Simulation summary

formula	space group	case	method	remark	result	experiment
rutile TiO2 with 1 Ti replaced by Al and 1 O by F in a supercell of 8 formula units	-	most stable configuration found, cell and ions fully relaxed, Cm symmetry, ideal rutile axes (a ≤ b)	r²SCAN+rVV10	not checked against measurements	lattice constant a 4.571 Å; lattice constant b 4.571 Å; lattice constant c 2.943 Å; volume per formula unit 30.74 Å³; largest deviation of a cell angle from 90° 0.9 degrees	-
ScNi2Ga	Fm-3m	-	PBEsol	-	lattice constant a 5.959 Å	a = 6.025 Å
Ca/Ge co-substituted wurtzite GaN with cation-site fractions of 8.33% Ca and 8.33% Ge	-	σ = 0, single SQS configuration, Ga40Ca4Ge4N48	LDA	not checked against measurements	lattice constant a 3.193 Å; lattice constant c 5.194 Å	-
Zn/Si co-substituted wurtzite GaN with cation-site fractions of 16.7% Zn and 16.7% Si	-	(0001) film, ε_xx = ε_yy = -2%, single SQS cell (Ga32Zn8Si8N48)	r²SCAN+rVV10	not checked against measurements	lattice constant a 3.085 Å; lattice constant c 5.180 Å	-
wurtzite AlN containing 16.7 at.% lanthanum relative to total cations	-	(0001) film, ε_xx = ε_yy = 0%, single SQS cell (Al40La8N48)	r²SCAN	not checked against measurements	lattice constant a 3.251 Å; lattice constant c 5.200 Å	-
L12 CuAu3	-	-	RPBE	-	lattice constant a 4.087 Å	a = 3.985 Å (cP4)
HfBe2	P6/mmm	-	RPBE	the lattice has imaginary phonons at 295 K in one or more functionals	lattice constant a 3.8093 Å; lattice constant c 3.2039 Å	a = 3.788, c = 3.168 Å (AlB2 type)
rock-salt AlN co-doped with 4.17 at.% Mg and 4.17 at.% Sn (cation basis)	-	σ = 0, single SQS configuration, Al44Mg2Sn2N48	PBEsol	not checked against measurements	lattice constant a 4.085 Å	-
Sr2Pt2Cd	Immm	a is the shortest and c the longest lattice vector	r²SCAN	-	lattice constant a 4.545 Å; lattice constant b 5.972 Å; lattice constant c 9.172 Å	a = 4.56, b = 5.935, c = 9.187 Å (293 K, diffraction, on the paper's own axes)
layered hexagonal (held flat) GaN with Zn on 4.17% of the cation sites and Hf on 4.17% of the cation sites	-	stress-free, one quasi-random Ga44Zn2Hf2N48 cell	r²SCAN+rVV10	not checked against measurements	lattice constant a 3.322 Å; lattice constant c 4.706 Å	-
coherent periodic TiO2/SiO2 multilayer in the anatase structure with (100)-oriented layers	-	1 and 1 cation planes in turn, stress-free, space group P21/m, the ideal anatase cell's axes	PBEsol	not checked against measurements	lattice constant a 3.597 Å; lattice constant b 3.535 Å; lattice constant c 9.344 Å; volume per formula unit 29.62 Å³; largest deviation of a cell angle from 90° 4.2 degrees	-
CaPt5	P6/mmm	-	RPBE	-	lattice constant a 5.4317 Å; lattice constant c 4.4513 Å	a = 5.322, c = 4.368 Å (Cu5Ca type)
polar orthorhombic (Pca21) HfO2 with La on 6.25% of the cation sites and compensating vacancies on 1.56% of the O sites	-	(001) film at -1% biaxial strain, one quasi-random Hf30La2O63 cell	LDA	not checked against measurements	lattice constant a 5.159 Å; lattice constant b 4.953 Å; lattice constant c 5.079 Å	-
wurtzite AlN containing 16.7 at.% neodymium relative to total cations	-	σ = 0, single SQS configuration, Al40Nd8N48	LDA	not checked against measurements	lattice constant a 3.218 Å; lattice constant c 5.110 Å	-
wurtzite AlN containing 8.33 at.% lanthanum relative to total cations	-	(0001) film, ε_xx = ε_yy = -1%, single SQS cell (Al44La4N48)	r²SCAN	not checked against measurements	lattice constant a 3.152 Å; lattice constant c 5.114 Å	-
rock salt ZnO with Ca on 25% of the cation sites	-	stress-free, one quasi-random Zn36Ca12O48 cell	LDA	not checked against measurements	lattice constant a 4.341 Å	-
polar orthorhombic (Pca21) HfO2 with Lu on 12.5% of the cation sites and compensating vacancies on 3.12% of the O sites	-	stress-free, one quasi-random Hf28Lu4O62 cell	r²SCAN+rVV10	not checked against measurements	lattice constant a 5.231 Å; lattice constant b 5.045 Å; lattice constant c 5.094 Å	-
B-substituted Al0.67Sc0.33N in the rocksalt structure (B cation-site fraction 2.08%)	-	σ = 0, single SQS configuration, Al31Sc16BN48	PBEsol	not checked against measurements	lattice constant a 4.214 Å	-
diamond (C)	-	-	PBEsol	-	lattice constant a 3.555 Å	a = 3.57 Å (diamond, experimental reference value)
rutile TiO2 with 2 Ti replaced by Ta and 2 O by N in a supercell of 8 formula units	-	lowest in energy of the arrangements tried, relaxed to σ_ij = 0, P1 space group, indexed on the ideal rutile cell with a ≤ b	r²SCAN+rVV10	not checked against measurements	lattice constant a 4.646 Å; lattice constant b 4.647 Å; lattice constant c 2.993 Å; volume per formula unit 32.31 Å³; largest deviation of a cell angle from 90° 0.1 degrees	-
Pca21-phase ZrO2 doped with 6.25% Y and 3.12% Si (cation-site basis) and containing 1.56% compensating O vacancies (O-site basis)	-	σ = 0, single SQS configuration, Zr29Y2SiO63	r²SCAN+rVV10	not checked against measurements	lattice constant a 5.270 Å; lattice constant b 5.078 Å; lattice constant c 5.103 Å	-
Nd-doped layered hexagonal AlN (33.3% of cation sites, layers held flat)	-	σ = 0, single SQS configuration, Al32Nd16N48	r²SCAN+rVV10	not checked against measurements	lattice constant a 3.554 Å; lattice constant c 4.862 Å	-
wurtzite AlN with Li on 2.08% of the cation sites and Si on 4.17% of the cation sites	-	stress-free, one quasi-random Al45Si2LiN48 cell	PBEsol	not checked against measurements	lattice constant a 3.109 Å; lattice constant c 4.974 Å	-
Ca/Sn co-substituted wurtzite AlN with cation-site fractions of 4.17% Ca and 4.17% Sn	-	σ = 0, single SQS configuration, Al44Ca2Sn2N48	LDA	not checked against measurements	lattice constant a 3.130 Å; lattice constant c 4.998 Å	-